Calculated properties

Calculations on ThB6 (space group Pm-3m) with DFT-r2SCAN yield a room-temperature resistivity of 6.5 μΩ-cm.
With DFT-r2SCAN, we obtain for Ca4Cu (space group C2/m) a room-temperature resistivity of 21.9 μΩ-cm.
Calculations on TiAl3-type TaGa<sub>3</sub> with DFT-r2SCAN yield a room-temperature resistivity of 26.1 μΩ-cm.
Calculations on Ca1 Li8 Zn4 (space group I4/mmm) with DFT-PBEsol yield a room-temperature resistivity of 14.3 μΩ-cm.
Calculations on Al2 C3 Hf5 (space group R-3m) with DFT-r2SCAN yield a room-temperature resistivity of 19.4 μΩ-cm.
Calculations on C2 Ti1 V1 (space group R-3m) with DFT-r2SCAN yield a room-temperature resistivity of 27.6 μΩ-cm.
With DFT-r2SCAN, we obtain for C2 Nb1 Zr1 (space group R-3m) a room-temperature resistivity of 22.8 μΩ-cm. In experiments on Zr0.5Nb0.5C (alloy, Fm-3m), the resistivity is 68 μΩ cm (before irradiation).
With DFT-PBEsol, we obtain for Cu4 K1 Se3 (space group P4/mmm) a room-temperature resistivity of 77.0 μΩ-cm. As measured, it has a resistivity of 180 μΩ cm (single crystal, 300 K, dc four-probe).
With DFT-r2SCAN, we obtain for NdMg (space group Pm-3m) a room-temperature resistivity of 60.7 μΩ-cm.
With DFT-r2SCAN, we obtain for NdGeSi (space group Imma) a room-temperature resistivity of 26.5 μΩ-cm.
Calculations on Ga2 Sr1 (space group P6/mmm) with DFT-PBEsol yield a room-temperature resistivity of 31.3 μΩ-cm.
Calculations on Cu2 Te3 (space group Pmma) with DFT-r2SCAN yield a room-temperature resistivity of 61.1 μΩ-cm.
With DFT-r2SCAN, we obtain for Pr1 Re2 Si2 (space group Imma) a room-temperature resistivity of 41.3 μΩ-cm.
Calculations on Cu1 Pt1 Tb2 (space group P2<sub>1</sub>/m) with DFT-r2SCAN yield a room-temperature resistivity of 26.3 μΩ-cm.
With DFT-r2SCAN, we obtain for Ba3 Ge2 N2 (space group P2<sub>1</sub>/m) a room-temperature resistivity of 64.9 μΩ-cm.
With DFT-PBEsol, we obtain for Te4 Zr5 (space group I4/m) a room-temperature resistivity of 67.7 μΩ-cm.
Calculations on Mg1 Pm1 (space group Pm-3m) with DFT-r2SCAN yield a room-temperature resistivity of 61.6 μΩ-cm.
Calculations on Au2 Cs1 In2 (space group C2/m) with DFT-r2SCAN yield a room-temperature resistivity of 38.7 μΩ-cm.
Calculations on DyNi2B2 (space group C2/c) with DFT-PBEsol yield a room-temperature resistivity of 42.5 μΩ-cm.
Calculations on C4 Hf1 Ta3 (space group Pm-3m) with DFT-PBEsol yield a room-temperature resistivity of 14.8 μΩ-cm.
Calculations on Pd1 Y1 (space group Cmcm) with DFT-r2SCAN yield a room-temperature resistivity of 15.5 μΩ-cm.
With DFT-r2SCAN, we obtain for TbZrPt6 (space group Fm-3m) a room-temperature resistivity of 11.1 μΩ-cm.
Calculations on fluorite-type CoSi2 (space group Fm-3m) with DFT-r2SCAN yield a room-temperature resistivity of 9.0 μΩ-cm. Experiment gives CoSi2 (Fm-3m) a resistivity of 24 μΩ cm.
Calculations on V<sub>2</sub>CAs MAX phase with DFT-r2SCAN yield a room-temperature resistivity of 29.2 μΩ-cm. Experimentally, it has a resistivity of 64 μΩ cm (211 MAX phase, 300 K).
Calculations on Au2 Ca5 (space group C2/c) with DFT-r2SCAN yield a room-temperature resistivity of 37.5 μΩ-cm.
With DFT-PBEsol, we obtain for Cd1 Ga1 La1 (space group C2/m) a room-temperature resistivity of 64.9 μΩ-cm.
With DFT-r2SCAN, we obtain for half-Heusler MgPtSb a room-temperature resistivity of 11.7 μΩ-cm.
Calculations on As2 Pt1 Sr2 (space group C2/m) with DFT-PBEsol yield a room-temperature resistivity of 91.6 μΩ-cm.
Calculations on Ca1 Pt6 Tb1 (space group P4/mmm) with DFT-r2SCAN yield a room-temperature resistivity of 17.0 μΩ-cm.
With DFT-PBEsol, we obtain for Ba2 Ge1 In7 (space group P-4m2) a room-temperature resistivity of 33.9 μΩ-cm.
With DFT-PBEsol, we obtain for C1 Hg1 Y3 (space group Imma) a room-temperature resistivity of 127.7 μΩ-cm.
Calculations on ordered Hf<sub>0.8</sub>Zr<sub>0.2</sub>N (space group R-3m) with DFT-r2SCAN yield a room-temperature resistivity of 18.1 μΩ-cm.